Simulation summary

CaCd2P2 (P-3m1) by HSE06 => calculated smallest direct gap 1.65 eV, calculated band gap including spin-orbit coupling 1.63 eV [measured: band gap 1.58 eV (powder, photoluminescence)]
WSeS (P-3m1) by optB86b-vdW => formation energy from the elements -0.71 eV per atom
Mg2B (P-3m1) by r2SCAN => theoretical density 2.08 g/cm3, energy above the convex hull of competing phases 22 meV/atom, crystal binding energy relative to isolated atoms 3.27 eV per atom, electronic DOS g(EF) 0.26 per eV per atom
ErAsTe (Pnma), (101) surface by RPBE => OH adsorption energy (RPBE) -1.33 eV
In8(AsClF5)(AsF6)7 (P1) by r2SCAN => V/N 15.5 Å³ per atom
LiAg2PS4 (I-42m) by r2SCAN => formation energy from the elements -0.52 eV per atom
YNi2P2(1 0 3) surface (I4/mmm) by RPBE => ΔE_ads of undissociated N2 at the RPBE level -0.15 eV
Tl2(IO3)3 (P-1) by HSE06 => calculated band gap Eg 2.96 eV
Ti4CuN2 (Cmcm) by r2SCAN+rVV10 => V/N 11.9 Å³ per atom
RbDyHgTe3 (Cmcm) by HSE06 (remark: 4f levels left out) => calculated band gap Eg 1.64 eV
MgZrO3 (R3c) by evGW0 from r2SCAN => minimum vertical QP gap in eigenvalue-only self-consistent GW with fixed W (evGW0) 7.64 eV
TmAu (Cmcm) by r2SCAN => V/N 22.5 Å³ per atom [measured: TmAu (Pm-3m): volume 21.80 Å³/atom (diffraction)]
La16Ni7TiIr8O48 (P-1) by r2SCAN+U (remark: the magnetic order is undecided) => maximum magnetic moment on an individual atom 1.68 μ_B, magnetic polarization J 0.05 T, absolute spin polarisation at the Fermi level 100 %, energy of the lowest non-ferromagnetic order relative to the ferromagnetic state -3 meV per magnetic atom
Hf3Zn3N(1 0 0) surface (Fd-3m) by r2SCAN+rVV10 => surface energy 2.35 J/m^2
CaSnTeO6 (P312) by G0W0 with spin-orbit coupling => calculated band gap Eg 5.45 eV
Sc6Ga2O (P21/c) by r2SCAN => calculated band gap Eg 0.00 eV
PmAg2Cd (Fm-3m) by r2SCAN => shear modulus 7 GPa, Young's modulus E 21 GPa
Ca3HfSi2O9 (P21/c) by an estimate of Ce³⁺'s light (PBEsol ΔSCF and a learned potential's force constants, scaled to measurement) => estimated Ce³⁺ 5d→4f emission energy 3.17 eV
weberite-type Ag2NiCrF7 (Imma) by r2SCAN+U => V/N 13.0 Å³ per atom
AgGa3As2Te2 (P-4m2) by HSE06 => calculated smallest direct gap 0.76 eV
beta-Li2TiO3 (C2/c) by HSE06 => calculated smallest direct gap 5.04 eV, theoretical density 3.46 g/cm3, energy above the convex hull of competing phases -49 meV/atom [measured: density 3.42 g/cm³]
AuInSe2 (Fdd2) by r2SCAN+rVV10 => formation energy from the elements -0.37 eV per atom
Sc3GeSe2 (Immm), (103) surface by r2SCAN+rVV10 => surface energy 0.85 J/m^2
HfNb2Mo(2 1 0) surface (F-43m) by r2SCAN => workfunction 3.86 eV